Simulation summary

CaO₆PbTi₂ [P4/mmm, no. 123]; SevenNet-l3i5 (machine-learned potential); atomic volume: 12.1 Å3/atom
Ir₂Ni [Immm, no. 71]; r2SCAN; atomic volume: 13.1 Å3/atom
GaIn₃N₄ [Pm, no. 6], [010]–[100] shear strain: +1.2%; GFN1-xTB (tight binding); wavenumber of the lowest-lying optical phonon at the Brillouin zone centre (negative if imaginary): 67.38 cm⁻¹
FeNi₂Pd [R3m, no. 160], uniaxial strain ε = -3% along [0001]; r2SCAN; atomic volume: 12.1 Å3/atom
NiSi [Pmmn, no. 59], uniaxial strain ε = +1.5% along [010]; PBEsol; atomic volume: 11.3 Å3/atom [experimental value: unstrained NiSi (Pnma): volume = 12.15 Å³/atom (diffraction)]
In3AlN4 [Cmmm]; PW91; electron effective mass: 0.10 m₀
CSi [P6₃mc, no. 186]; GFN1-xTB (tight binding); electron effective mass: 0.57 m₀ [experimental value: CSi (phase not stated): electron mass = 0.6 m_e (mean value)]
SeTeZn₂ [R3m, no. 160], (0001) plane strained biaxially by -3%; Stillinger-Weber (force field); atomic volume: 24.8 Å3/atom
cubic O₃SrZr [Pm-3m, no. 221]; HSEsol; calculated bandgap energy: 4.83 eV
AsIn₃P₂ [Imm2, no. 44]; PBE; largest P–ligand distance in the first coordination shell: 2.592 Å
GaAl3S4 [I-42m]; PBEsol; ρ_calc: 2.946 g/cm^3; mean nearest-neighbor separation: 2.428 Å; unit-cell parameter a: 7.364 Å; c-axis length: 5.798 Å; average nearest-neighbor distance at the 2-coordinate S site: 2.279 Å
GeMnS₂ [C2/m, no. 12], fixed MnSnS₂ cell; TPSS; magnetic moment per atom: 0.00 Bohr magnetons per atom
Ge₃N₈Si₃ [R3, no. 146]; PBE0@PBE; calculated minimum vertical band gap: 5.160 eV
Hf₂O₉Pb₃Zr [P4/mmm, no. 123]; PET-MAD-S 1.6 (machine-learned potential); atomic volume: 14.2 Å3/atom
OSn, 2D form; LDA; ionisation energy: 5.77 eV
Li2IrCd [F-43m], on the lattice of Li2IrGa; optB86b-vdW; DOS near E_F (about ±0.2 eV): 0.285 states/eV per atom; avg. Fermi velocity v_F: 6.202 10⁵ m/s
BGa₂InP₄ [Pm, no. 6]; PET-OMAD-S (machine-learned potential); ΔH_f: -0.17 eV/atom
B₃GaN₂Sb₂ [Pmm2, no. 25]; rVV10; atomic volume: 16.0 Å3/atom
Ge₃Si₂Sn [Imm2, no. 44], uniaxial strain ε = +0.5% along [001]; GFN1-xTB (tight binding); energy difference ΔE with respect to the unstrained lattice: 0.125 meV/atom; uniaxial stress (tension positive): 0.331 GPa
Cl₃CsCu₂ [Cmcm, no. 63], (001) plane strained biaxially by -0.8%; PBEsol; harmonic mean of the directional hole effective masses: 3.051 m₀; energy difference ΔE with respect to the unstrained lattice: 0.344 meV/atom; mean biaxial stress (tension positive): -0.121 GPa
L12 Fe₃Pt [Pm-3m, no. 221]; PBE; magnetic moment per atom: 2.10 Bohr magnetons per atom [experimental value: saturation moment per atom = 2.24 μB (Cu3Au type, 0 K, ordered state)]
gamma-N₅P₃ [Imm2, no. 44]; LDA; unit-cell parameter a: 2.610 Å; lattice parameter b: 12.80 Å; c-axis length: 4.357 Å; ρ_calc: 3.717 g/cm^3; mean nearest-neighbor separation: 1.659 Å; shortest bond length from N to its first coordination sphere: 1.575 Å [experimental value: a = 2.617 Å (powder, synchrotron XRD, on the paper's own axes), density = 3.65 g/cm³ (γ)]
GeSi₅W₃ [Cm, no. 8]; AM05; DOS near E_F (about ±0.2 eV): 0.100 states/eV per atom
HSeY [P-6m2, no. 187], uniaxial strain ε = +1.2% along [11-20]; GW (G0W0 from PBE); calculated minimum vertical band gap: 2.895 eV
Sb [Pm-3m], at 1 GPa; r2SCAN; atomic volume: 28.9 Å3/atom [experimental value: Sb (Pm-3m) at ambient pressure: volume = 31.55 Å³/atom (diffraction)]
SnMgO2 [P4mm], at 4 GPa; PET-OMAD-S+D3(BJ) (machine-learned potential); atomic volume: 14.2 Å3/atom
GeN₈Si₄Sn [Pm, no. 6]; SevenNet-l3i5+D3(BJ) (machine-learned potential); ΔH_f: -0.76 eV/atom
Tl2MgZnH6 [Fm-3m], +2.4% biaxial strain in the (110) plane, other dimensions held; LDA; electron effective mass: 0.26 m₀
CN₃Ti₄ [Cmmm, no. 65]; AM05; atomic volume: 9.5 Å3/atom
CdCu2O3 [P3m1], -1.6% biaxial strain in the (0001) plane; PBEsol; ε_⊥ (normal to the (0001) plane): 1.717 %
MnFePtNi9 [P3m1]; PET-OMat-S (machine-learned potential); C44: 74.58 GPa; ν_VRH: 0.297; longitudinal wave speed c_L in a polycrystal: 5.543 km s⁻¹; transverse wave speed c_T in a polycrystalline solid: 2.976 km s⁻¹; Debye temperature (elastic): 438.2 K
zincblende GaSb; HSE06; calculated bandgap energy: 0.67 eV [experimental value: band gap = 0.67 eV (direct)]